At the DFT-PBEsol level, SiSn in R3m (-1% biaxial strain in the (0001) plane) shows an orientationally averaged effective hole mass (harmonic average) of 0.108 mₑ, a strain energy of 2.498 meV per atom and an average in-plane stress (tensile positive) of -1.489 GPa.

At the hybrid DFT (HSE06) level, CoSO₄ in Cmcm (at 4.5 GPa) shows a theoretical VBM–CBM gap of 4.66 eV.

At the DFT-PBE level, Pb₂GaNbO₆ in P4/mmm (on the lattice of Pb2InNbO6) shows a theoretical lowest direct bandgap of 1.438 eV.

At the hybrid DFT (HSE06) level, Cu₂InScO₄ in P3̄1m shows a theoretical VBM–CBM gap of 2.48 eV.

At the DFT-PBEsol level, In3GaSbBi3 in Pmm2 shows a volume of 27.8 Å³/atom.

At the optB88-vdW level, Zn in Fmmm shows a volume of 16.1 Å³/atom. As measured, Zn (P63/mmc) has a volume of 15.21 Å³/atom (diffraction).

At the HSE06@PBE level, Ge₄S₂SeTe in Cm (+1.5% uniaxial strain along [001]) shows a theoretical lowest direct bandgap of 0.597 eV.

According to DFT (r2SCAN), SrCr₃O₆ in C2/m has a maximum spin magnetic moment on a single atom of 2.810 μB.

According to DFT-PBEsol, rocksalt MgO (+4.5% biaxial strain in the (111) plane) has a strain energy of 41.21 meV per atom and an average in-plane stress (tensile positive) of 14.82 GPa.

At the PET-OMat-S (machine-learned potential) level, FeNi₅ in P3̄m1 (at 8 GPa) shows a volume of 10.3 Å³/atom.

At the HSEsol level, Mn₂NH in R3̄m shows a magnetization M of 1.57 μB per atom.

At the DFT-PBE level, NbZn₃ in Pm3̄m (on the lattice of MnZn3) shows a bulk modulus B_0 of 190 GPa.

According to DFT-PBEsol, TiWB₃ in Cmcm has a ρ_calc of 9.515 g cm⁻³, an avg. NN distance r_NN of 1.997 angstrom, a lattice constant a of 3.191 angstrom, a lattice parameter b of 18.96 angstrom, a c-axis length of 3.047 angstrom and a ⟨d_NN⟩ (W site, 12-fold coordination) of 2.394 angstrom.

According to WC, PtSb2 in P31m (on the lattice of PtBi2) has a density of states within about 0.4 eV of the Fermi energy of 0.438 states/eV per atom.

At the optB86b-vdW level, RuSi₂ in I4/mmm shows a density of states within about 0.2 eV of the Fermi energy of 0.624 states/eV per atom and an average Fermi velocity of 4.874 10⁵ m/s.

At the DFT-PBEsol level, PbAl₂ZrO₆ in R32 shows an orientationally averaged effective hole mass (harmonic average) of 1.246 mₑ.

At the DFT-PBE level, Ba2SrPbHf4O12 in I4/mmm (-2.4% uniaxial strain along [100]) shows a strain energy of 6.295 meV per atom and a uniaxial normal stress (compression negative) of -5.695 GPa.

At the LAK level, TiSn₃Se₈ in R3̄m (on the lattice of TiSn3S8) (remark: doubtful: the gap is so narrow that the bands may be crossed or inverted) shows a theoretical lowest direct bandgap of 0.156 eV.

At the hybrid DFT (HSE06) level, MnSnSe₃ in R3 (+2% uniaxial strain along [0001], other dimensions held) shows a theoretical VBM–CBM gap of 0.00 eV.

According to optB88-vdW, lanarkite-type Pb₂MoO₅ (+1% uniaxial strain along [100]) has a volume of 18.3 Å³/atom. In experiments on unstrained Pb2MoO5 (C2/m), the volume is 17.19 Å³/atom (293 K, diffraction).

At the DFT-PBEsol level, InSbPAs in Pmm2 shows a volume of 22.4 Å³/atom.

According to DFT-PBE, CoPtCu in P3m1 has a density of states within about 0.2 eV of the Fermi energy of 0.929 states/eV per atom, an average Fermi velocity of 3.681 10⁵ m/s, a spin polarization near E_F of -63.16 % and a maximum spin magnetic moment on a single atom of 1.742 μB.

At the DFT-PBEsol level, In₂PAs in P4̄m2 (remark: doubtful: so small a gap may close between the k-points) shows a theoretical VBM–CBM gap of 0.05 eV.

According to PBE+D3, Zn2SnGeN4 in Pc (remark: doubtful: it includes the strain energy of another functional's geometry) has a heat of formation of -0.12 eV/atom.